Calculated properties

Within BEEF-vdW, Cs2CdSnBr6 (space group Fm-3m) is found to have a volume per atom of 39.4 Å^3/atom. Nb2AlC (space group R-3m) (biaxially strained by +1.5% in the (0001) plane) was studied in GGA-PBEsol, where its volume per atom equals 14.8 Å^3/atom. Within PET-MAD-S 1.6+D3(BJ) (machine-learned potential), 1T-HfSe2 (space group P-3m1) (under 2 GPa) is found to have a volume per atom of 23.8 Å^3/atom. RbNa2P (space group Fm-3m) was studied in MACE-MPA-0 (machine-learned potential), where its volume per atom equals 24.9 Å^3/atom. LaY3Te4F4 (space group P2/m) was studied in GGA-PBEsol, where its volume per atom equals 24.5 Å^3/atom. TaNbWMo (space group F-43m) was studied in AM05, where its volume per atom equals 16.3 Å^3/atom. VRh (space group Cmmm) was studied in HISS, where its volume per atom equals 13.1 Å^3/atom. When VRh (P4/mmm) is measured, the volume is 13.58 Å³/atom (diffraction). Within mBEEF, CsHO (space group Cmc2_1) is found to have a volume per atom of 20.6 Å^3/atom. Au2ZnSiS4 (space group Pmn2_1) (biaxially strained by -2.4% in the (001) plane) was studied in GGA-PBEsol, where its volume per atom equals 19.6 Å^3/atom. Si2Se3O (space group C2) was studied in GGA-PBEsol, where its volume per atom equals 23.1 Å^3/atom. In2Ga5N4As3 (space group Cm) was studied in r2SCAN meta-GGA, where its volume per atom equals 16.7 Å^3/atom. Within optB88-vdW, SrO2 (space group Immm) (under 10 GPa) is found to have a volume per atom of 14.0 Å^3/atom. In experiments on SrO2 (I4/mmm) at ambient pressure, the volume is 13.76 Å³/atom (diffraction). Al4C2SSe (space group I-4) was studied in HSE12s, where its volume per atom equals 15.6 Å^3/atom. SnZnSe2 (space group Pmmn) was studied in rVV10, where its volume per atom equals 27.2 Å^3/atom. Within HSE06 hybrid DFT, HfAuAl (space group P-6m2) is found to have a volume per atom of 18.1 Å^3/atom. LiNb3O8 (space group Cm) was studied in GGA-PBEsol, where its volume per atom equals 13.2 Å^3/atom. As measured, LiNb3O8 (P21/c) has a volume of 11.39 Å³/atom (diffraction). Within r2SCAN meta-GGA, Ag2ZnSiSe3S (space group P1) is found to have a volume per atom of 23.1 Å^3/atom. Al2C (space group P-3m1) was studied in BEEF-vdW, where its volume per atom equals 12.3 Å^3/atom. scheelite-type ScVO4 (space group I4_1/a) (biaxially strained by +1% in the (110) plane) was studied in r2SCAN meta-GGA, where its volume per atom equals 10.5 Å^3/atom. Experiment gives unstrained ScVO4 (I41/amd) a volume of 11.72 Å³/atom (diffraction). Within PET-OMat-S (machine-learned potential), Y2NiZnSi2 (space group Pmm2) is found to have a volume per atom of 19.0 Å^3/atom. Within PET-MAD-S 1.6 (machine-learned potential), In2GaAsSb2 (space group P-4m2) is found to have a volume per atom of 30.7 Å^3/atom. Within DFT-LDA, Cd2SeTe (space group P-4m2) is found to have a volume per atom of 29.7 Å^3/atom. Within r2SCAN meta-GGA, Mg2ZnCd3S2Se4 (space group P1) is found to have a volume per atom of 25.7 Å^3/atom. Mg2ScPd (space group F-43m) was studied in r2SCAN+SOC, where its volume per atom equals 18.8 Å^3/atom. Au2ZnSnTe4 (space group I-4) was studied in GGA-PBEsol, where its volume per atom equals 30.8 Å^3/atom. Within GGA-PBEsol, NaIrTe2 (space group P-3m1) is found to have a volume per atom of 24.9 Å^3/atom. AsSeO (space group I4/mmm) was studied in r2SCAN meta-GGA, where its volume per atom equals 16.6 Å^3/atom. Cs2Ni2CoS4 (space group Fmmm) was studied in HSE06 hybrid DFT, where its volume per atom equals 25.3 Å^3/atom. Within HSEsol, ScAgCd2 (space group Fm-3m) is found to have a volume per atom of 19.2 Å^3/atom. Within r2SCAN meta-GGA, In5P4Sb (space group I-4) is found to have a volume per atom of 27.4 Å^3/atom. Within rVV10, Zn2Al2S2Se3 (space group P-3m1) is found to have a volume per atom of 22.0 Å^3/atom. Within HSE12s, HfW5Ga2 (space group P-4m2) is found to have a volume per atom of 15.8 Å^3/atom.